Simulation summary

## AlIn2P2Sb (space group #164)
r2SCAN meta-GGA results
electronic DOS in a window of about ±0.2 eV centered on the Fermi energy: 0.351 states/eV per atom

## (010) As4HfMo surface (space group #8), 5.0 Å thin film
MACE-MPA-0 (machine-learned potential) results
surface energy: 1.25 J m⁻²

## Na (space group #194)
EAM (force field) results
volume: 43.2 Å³/atom
measured: volume = 37.81 Å³/atom (5 K, diffraction)

## O4TaW (space group #65)
DFT (PBEsol) results
a: 7.008 angstrom
unit cell dimension b: 7.052 angstrom
c lattice constant: 2.757 angstrom
volumetric mass density: 10.45 g/cc
mean NN distance: 1.992 angstrom
shortest interatomic distance: 1.972 angstrom

## C15 ZrV2 (space group Fd-3m), neutral Zr-on-V antisite, 24-atom cell, Zr-rich
LAK results
remark: doubtful: it includes the strain energy of another functional's geometry
defect formation enthalpy ΔHf: 1.28 eV

## Al6Ga3InP12Sc2 (space group #1)
PET-OMat-S (machine-learned potential) results
arithmetic mean of the Voigt and Reuss shear moduli: 31.31 GPa
Hill-averaged Young's modulus: 82.10 GPa
maximum zone-centre phonon frequency ω_max of the modelled cell: 420.5 1/cm
enthalpy of mixing ΔH_mix from the Pm end members InGaAl2P4 and ScGaAl2P4: 0.444 meV per atom

## Al2In2N3P (space group #25), Mg_Al center (next to 2 N), 1 out of 8
SevenNet-0 (machine-learned potential) results
energy of substitution: 0.38 eV

## SnSiGe2 (space group P-4m2)
DFT-LDA results
volume: 24.0 Å³/atom

## TiCoSi (space group P-62m), (10-10) surface, 5.2 Å film
DFT (PBE) results
mean NN distance: 2.414 angstrom
z_max − z_min of the slab's atomic positions: 4.263 angstrom
shortest interatomic distance: 2.334 angstrom

## InN2Sc (space group #156)
r2SCAN meta-GGA results
remark: doubtful
mean electronic dielectric constant ε∞: 6.820

## C3Ta2Zr (space group #59), N_C center (next to 2 Ta and 4 Zr), 8.33% N doping
DFT (PBE) results
electronic DOS in a window of about ±0.4 eV centered on the Fermi energy: 0.293 states/eV per atom

## (111) L12 Fe3Pd surface, 8.6 Å thin film
DFT (PBEsol) results
net magnetization: 2.20 μB per atom

## τ-B6Co20Ti3, Co_i^{0} center, vs. pure elements, 29 atoms/cell
MACE-MPA-0 (machine-learned potential) results
defect formation enthalpy ΔHf: 2.49 eV

## AgBr2Cl3Li4 (space group #71)
DFT (PBEsol) results
arithmetic mean of the Voigt and Reuss shear moduli: 16.60 GPa
Hill-averaged Young's modulus: 42.99 GPa
maximum zone-centre phonon frequency ω_max of the modelled cell: 339.5 1/cm
Poisson's ratio (Voigt–Reuss–Hill average): 0.295
longitudinal wave velocity of the polycrystalline aggregate: 4.000 km/s
transverse wave speed cT in a polycrystalline solid: 2.156 km/s

## GeO6Si2 (space group #5), V_O^{0} center (site 1 of 3), 36-atom supercell
HSE06@PBE results
calculated largest energy gap near the Fermi level: 6.150 eV
calculated energy of the lowest unoccupied state relative to the highest occupied state: 6.150 eV

## (110) LaOS surface (space group #64), 13.4 Å thin film
PBEsol+D3(BJ) results
VBM depth below vacuum: 3.58 eV

## O2V(R), (001) surface plane, 5.6 Å thin film
PBE+U results
VBM depth below vacuum: 6.10 eV

## CdHg2Te4Zn (space group #82), Cd_Zn^{0} center, 32-atom supercell
PBE0+D3(BJ) results
calculated largest energy gap near the Fermi level: 1.514 eV
calculated energy of the lowest unoccupied state relative to the highest occupied state: 1.514 eV

## Fe2Ni3Pt3 (space group #115), V_Fe^{0} center (next to 8 Ni and 4 Pt), (001) biaxial strain ε = -2%, 32-atom cell, relative to the pure elements
DFT (PBEsol) results
defect formation enthalpy ΔHf: 1.62 eV

## I6PbSrTl2 (space group #12)
AM05 results
maximum zone-centre phonon frequency ω_max of the modelled cell: 133.7 1/cm
enthalpy of mixing ΔH_mix from the Cmcm end members TlPbI3 and TlSrI3: 1.169 meV per atom

## (111) L12 AuCu3 surface, 8.6 Å thin film
PW91 results
WF: 4.94 eV

## (100) MgO3Si surface (space group #12), 10.3 Å thin film
DFT (PBEsol) results
conduction band minimum below the vacuum level: 3.34 eV

## Co4NbTa (space group #216), Co_Nb^{0} center, 24-atom supercell
DFT (PBEsol) results
average outward movement of the atoms coordinating the defect site: -0.047 angstrom
displacement d_max of the most displaced host atom: 0.182 angstrom

## (010) AsIn6P5 surface (space group #8), 12.5 Å thin film
DFT (PBEsol) results
mean NN distance: 2.532 angstrom
z_max − z_min of the slab's atomic positions: 10.96 angstrom
shortest interatomic distance: 2.509 angstrom

## Ge5Si3 (space group #156), B_Si center (site 3 of 3), 1 out of 12
DFT (PBEsol) results
remark: doubtful: it includes the strain energy of another functional's geometry
energy of substitution: 0.91 eV

## (0001) hcp Cd surface, 7.9 Å thin film
DFT (PBEsol) results
remark: doubtful
electronic DOS in a window of about ±0.2 eV centered on the Fermi energy: 0.354 states/eV per atom

## MoS12W3 (space group #75)
TPSS results
conduction-band effective mass: 0.38 m₀

## MoTe16WZr2 (space group #97)
SevenNet-l3i5 (machine-learned potential) results
bulk elastic modulus: 20 GPa

## AlInN6Sc4 (space group #12)
DFT (PBEsol) results
mean In–neighbor distance (6 nearest neighbors): 2.305 angstrom
mean Al–neighbor distance (6 nearest neighbors): 2.138 angstrom

## (100) As2In3Sb surface (space group #119), 4.4 Å thin film
SCAN results
conduction band minimum below the vacuum level: 3.75 eV

## (010) IrSiTa surface (space group #62), 7.6 Å thin film
optB88-vdW results
electronic DOS in a window of about ±0.2 eV centered on the Fermi energy: 0.656 states/eV per atom

## AuPdSn2, film, in (11-20) orientation,, thickness ≈ 8 Å, Pb substituted for the outermost Sn
DFT (PBE) results
WF: 4.08 eV